DFT results

| Compound | Symmetry | Method | Result | expt. |
|---|---|---|---|---|
| TlF3 | R-3c | r²SCAN+rVV10 | atomic volume 15 Å^3/atom | TlF3 (Pnma): volume 12.40 Å³/atom (diffraction) |
| tetragonal spinel ZnMn2O4 | - | r²SCAN | max. atomic moment 3.23 μ_B; saturation magnetization 0.00 T; energy by which FM order is favored over the best competing order -68 meV per magnetic atom | - |